First-principles data

We ran HSE06 on Ir₅Ni [No. 123] ((110)-plane biaxial strain: +2%, cell clamped out of plane) and found that its wavenumber of the lowest-lying optical phonon at the Brillouin zone centre (negative if imaginary) is 69.50 cm-1.
We ran HSE06 on AgInS₃Zn [No. 8] and found that its theoretical density is 4.608 g/cm^3, its average nearest-neighbour interatomic distance is 2.395 Å, its unit-cell edge length a is 13.36 Å, its length of lattice vector b is 3.980 Å, its c-axis lattice parameter is 5.774 Å and its conventional unit-cell parameter β is 115.6 degrees.
When CdO [No. 223] is calculated with PBEsol (remark: without LO-TO splitting), the highest optical phonon frequency at Γ is 544 cm-1. As measured, CdO (rocksalt, Fm-3m) has a highest zone-centre phonon of 262 cm⁻¹ (infrared measurements).
We ran HSE06 on CoFeTa₄ [No. 97] and found that its density of states within about 0.2 eV of the Fermi energy is 0.656 states/eV per atom, its arithmetic mean of the Voigt and Reuss shear moduli is 49.78 GPa, its Young's modulus (Voigt–Reuss–Hill average) is 139.5 GPa, its elastic constant C11 is 311.9 GPa, its elastic constant C12 is 272.0 GPa and its elastic constant C13 is 141.0 GPa.